Simulation summary

InP (indium phosphide), (110) slab, 8.3 Å film by PBEsol => calculated Eg^dir 1.278 eV [experimental value: bulk InP (cubic (-43m), F-43m): band gap = 1.35 eV]
rock-salt YN (Fm-3m) by HSE06@PBE => calculated Eg^dir 1.639 eV [experimental value: smallest direct gap = 1.45 eV (powder, optical absorption edge)]
rock-salt rubidium hydride (Fm-3m, no. 225), (110) slab, 6.3 Å film by LDA (VWN) => calculated Eg^dir 1.957 eV [experimental value: bulk RbH (Fm-3m): optical gap = 4.91 eV (at an unstated temperature, by optical transmission)]
monoclinic ordered Ge0.4Si0.6 (C2/m, no. 12) by LDA => calculated Eg^dir 0.620 eV
rhombohedral ordered Cd0.4Zn0.6S0.6Se0.4 (R3m, no. 160), (11-20) slab, 8.0 Å film by HSE06 => calculated Eg^dir 3.083 eV
orthorhombic ordered In0.5Ga0.5P (Pmn21, no. 31), (110) slab, 10.7 Å film by PBE => calculated Eg^dir 1.348 eV [experimental value: bulk In0.5Ga0.5P (alloy, F-43m): band gap = 1.98 eV]
hexagonal NaSnSb (sodium tin antimonide) (P63mc, no. 186), (10-10) slab, 3.7 Å film by PBE => calculated Eg^dir 0.781 eV
GaN (gallium nitride) by PBE+D4 => calculated Eg^dir 1.713 eV [experimental value: band gap = 3.45 eV (298 K, direct)]
Ba2PCl (R-3m), (11-20) surface, 4.6 Å film by PBEsol => calculated Eg^dir 1.361 eV
tetragonal RuCoNiCu intermetallic (I-4m2, no. 119), (100) slab, 3.6 Å film by PBE (remark: doubtful: the gap is so narrow that the bands may be crossed or inverted) => calculated Eg^dir 0.100 eV
orthorhombic TiO2 (titanium dioxide) (Pnma, no. 62) by HSE03 => calculated Eg^dir 4.402 eV [experimental value: TiO2 (anatase, I41/amd): smallest direct gap = 3.5 eV]
coloradoite (mercury telluride), (110) slab, 13.8 Å film by HSE06 => calculated Eg^dir 0.923 eV [experimental value: bulk HgTe (zincblende, F-43m): band gap = 0.0 eV (298 K, zero-gap, direct)]
monoclinic W3S5Se (Cm, no. 8), two-dimensional (2D) nanosheet, 2 layers by HSE06@PBE => calculated Eg^dir 2.024 eV
MoSTe (R3m), sheet, 1 layer by PBE+D3(BJ) => calculated Eg^dir 1.519 eV
CdTe (cadmium telluride), (110) slab, 11.4 Å film by HSE06@PBE => calculated Eg^dir 2.042 eV [experimental value: bulk CdTe (zincblende, F-43m): band gap = 1.56 eV (300 K)]
orthorhombic In2O3 (indium oxide) (Pbcn, no. 60), (100) slab, 4.0 Å film by PBEsol => calculated Eg^dir 0.962 eV [experimental value: bulk In2O3 (Ia-3): band gap = 2.7 eV]
rock-salt PbSe (Fm-3m) by SCAN => calculated Eg^dir 0.654 eV [experimental value: smallest direct gap = 0.29 eV (rocksalt, 300 K, direct)]
monoclinic ordered Cd0.5Zn0.5Br2 (C2/m, no. 12), two-dimensional (2D) nanosheet, 2 layers by HSE06@PBE => calculated Eg^dir 4.235 eV
VNiSi (F-43m), (110) surface, 7.8 Å film by PBE (remark: doubtful: the gap is so narrow that the bands may be crossed or inverted) => calculated Eg^dir 0.034 eV
trigonal ordered Sc0.5Ga0.5N (P3m1, no. 156), (11-20) slab, 8.5 Å film by HSE06 => calculated Eg^dir 2.815 eV
trigonal NaYOS (P3m1, no. 156), (11-20) slab, 4.2 Å film by HSE06@PBE => calculated Eg^dir 3.960 eV
monoclinic GaNbO4 (gallium niobate) (C2/m, no. 12), (001) slab, 12.6 Å film by HSE06@PBE => calculated Eg^dir 5.592 eV
α-germanium selenide, two-dimensional (2D) nanosheet, 3 layers by PBE0@PBE => calculated Eg^dir 2.130 eV [experimental value: GeSe (Pnma): smallest direct gap = 1.52 eV (nanostructure, 4 layers, diffuse reflectance)]
3R-MoS2 (R3m), sheet, 2 layers by HSE06@PBE => calculated Eg^dir 2.367 eV
rhombohedral CaCl2 (calcium chloride) (R-3m, no. 166), two-dimensional (2D) nanosheet, 1 layer by HSE06@PBE => calculated Eg^dir 7.691 eV [experimental value: bulk CaCl2 (Pnnm): band gap = 10.5 eV (single crystal, XPS and quantum yield)]
orthorhombic CaI2 (calcium iodide) (Pnnm, no. 58) by HSE06@PBE => calculated Eg^dir 4.732 eV
monoclinic Al6As5P (Cm, no. 8), (010) slab, 12.1 Å film by PBE+D3 => calculated Eg^dir 1.562 eV
monoclinic ordered InSe0.75S0.25 (Cm, no. 8), two-dimensional (2D) nanosheet, 2 layers by LDA => calculated Eg^dir 1.000 eV
rhombohedral CdBeSSe (R3m, no. 160), (11-20) slab, 3.9 Å film by PBE+D3(BJ) => calculated Eg^dir 2.996 eV
monoclinic ordered Hf0.5Ti0.5O2 (P21/m, no. 11), (010) slab, 3.6 Å film by LDA+U => calculated Eg^dir 4.149 eV
trigonal AlGaNP (P3m1, no. 156), (11-20) slab, 6.9 Å film by HSE06 => calculated Eg^dir 2.390 eV
chalcopyrite silver aluminum telluride, (110) slab, 6.6 Å film by HSE06@PBE => calculated Eg^dir 1.240 eV [experimental value: bulk AgAlTe2 (chalcopyrite, I-42d): band gap = 2.2 eV]